Simulation summary

Within MS0, CaK2Se2 (P-3m1) ((10-10)-plane biaxial strain: +0.8%) is found to have an average volume per atom of 32.3 A^3/atom.
Within DFT (r2SCAN), RbHSe (P2_1/m) is found to have an average volume per atom of 29.4 A^3/atom.
Hf3Pb (Cmcm) was studied in SevenNet-0 (machine-learned potential) (remark: doubtful), where its average volume per atom equals 22.5 A^3/atom.
Within MACE-MPA-0 (machine-learned potential), W17O47 (P2/m) is found to have an average volume per atom of 14.4 A^3/atom. As measured, it has a volume of 13.41 Å³/atom (diffraction).
ScPS2Se2 (P1) was studied in hybrid DFT (HSE06), where its average volume per atom equals 25.5 A^3/atom.
Within DFT (PBEsol), Ge2Bi2Te5 (Cm) ((100)-plane biaxial strain: +0.8%) is found to have an average volume per atom of 31.7 A^3/atom.
Y2FeC (Immm) (spin polarisation off) was studied in AM05, where its average volume per atom equals 20.2 A^3/atom.
Within rMS-RPBEl, Pb3HgTe4 (P4/mmm) (at p = 8 GPa) is found to have an average volume per atom of 28.5 A^3/atom.
Within DFT (PBEsol), CrFe2Al (P4/mmm) is found to have an average volume per atom of 10.9 A^3/atom.
Nb3InC (Cmcm) was studied in DFT (PBEsol), where its average volume per atom equals 15.9 A^3/atom.
SrGeF6 (Fm-3m) was studied in PBEsol+D3(BJ)-ATM, where its average volume per atom equals 18.3 A^3/atom.
Co5NiTe8 (F-43m) was studied in DFT (r2SCAN), where its average volume per atom equals 20.8 A^3/atom.